Compound & Space group & Case & Theory & Volume [Å³ per atom] & measured \\
\hline
RbCdInAs$_2$ & P3m1 & spin-unpolarized & r2SCAN+rVV10 & 29 & - \\
defect chalcopyrite ZnAl$_2$Se$_4$ & - & - & r2SCAN+rVV10 & 24 & volume = 23.58 Å³/atom (diffraction) \\
CaGdSb & I4/mmm & - & r²SCAN & 31 & - \\
cristobalite-type BPO$_4$ & - & - & r²SCAN & 11 & volume = 10.38 Å³/atom (diffraction) \\
Pt$_2$InSe$_3$ & P$\bar{3}$m1 & - & r²SCAN & 22 & - \\
Au(NO2)(NO3)4 & P21/c & - & r2SCANh & 13 & volume = 13.02 Å³/atom (293 K, diffraction) \\
Si$_2$(CN$_2$)N$_2$ & Aea2 & - & r²SCAN & 13 & - \\
Sc$_3$As$_2$S & Immm & - & PBEsol & 19 & - \\
vacancy-ordered double perovskite Cs$_2$WCl$_6$ & - & - & r2SCAN+rVV10 & 29 & volume = 29.87 Å³/atom (293 K, diffraction) \\
Ni$_2$Pa$_3$B$_2$N$_3$ & I4/mmm & - & r²SCAN & 12 & - \\
BaTi6O13 & C2/m & - & r2SCANh & 13 & BaTi6O13 (P-1): volume = 11.44 Å³/atom (diffraction) \\
InTi$_3$Se$_6$ & Cm & - & r2SCAN+rVV10 & 25 & - \\